Calculated properties

Within PET-OMat-S (machine-learned potential), orthorhombic CaLaIrCo (Amm2) is found to have an incompressibility of 54 GPa.
trigonal HgCd5S2Te4 (P3m1) was studied in GGA-PBEsol, where its ΔHf equals -0.36 eV atom⁻¹.
Within DD-RSH-CAM, NaAlSiS4 (I-4) is found to have a computed band-gap energy of 6.03 eV.
Within SCAN+rVV10, C4H4Cl2HgN2O (P21/c) (at 6 GPa) is found to have a harmonic mean of the directional hole effective masses of 4.515 m_e.
Within r²SCAN, monoclinic Ni3AgPb2Bi (Cm) is found to have an atomic volume of 18.9 Å3/atom.
trigonal ZrSn3S5Te3 (P3m1) (at 1 GPa) was studied in LDA, where its average DOS within approximately ±0.4 eV of the Fermi level equals 0.269 states/eV per atom.
Within vdW-DF-C09, orthorhombic Ir4AgCu (Amm2) is found to have an average DOS within approximately ±0.2 eV of the Fermi level of 1.232 states/eV per atom.
rhombohedral AgBiTe2 (R-3m) (started as P-3m1) was studied in vdW-DF-cx, where its atomic volume equals 28.6 Å3/atom. In the lab, AgBiTe2 (P-3m1) shows a volume of 29.89 Å³/atom (diffraction).
cubic AuS (Fm-3m) was studied in LDA, where its average DOS within approximately ±0.2 eV of the Fermi level equals 0.431 states/eV per atom and its mean carrier speed at the Fermi energy equals 10.49 10⁵ m/s.
Within r2SCAN+rVV10, Ag2WBr6 (R-3) is found to have an atomic volume of 26.7 Å3/atom.
Within LDA, monoclinic HfZrS2Se2 (P2/m) (remark: doubtful: it includes the strain energy of another functional's geometry) is found to have a ΔHf of -1.51 eV atom⁻¹.
Within TPSS, rhombohedral NaLi2Rh3S6 (R-3) (remark: doubtful: it includes the strain energy of another functional's geometry) is found to have a ΔHf of -0.77 eV atom⁻¹.
Within GGA-PBEsol, ScZr2In3 (Cmmm) (-2.4% biaxial strain in the (010) plane) is found to have a computed band-gap energy of 0.00 eV.
Within EAM (force field), D022 TiAl3 (I4/mmm) (remark: doubtful: it relaxed to a cell whose proportions differ from the given one's by over 8%) is found to have an incompressibility of 49 GPa. As measured, it has a bulk modulus of 97 GPa (ultrasonic pulse echo).
Ta4FeIr3 (I4/mmm) (on the lattice of Hf4FeIr3) was studied in HSE, where its computed band-gap energy equals 0.00 eV.
Cs2LiRuC6N6 (Fm-3m) was studied in MACE-MPA-0 (machine-learned potential), where its ΔHf equals -0.28 eV atom⁻¹.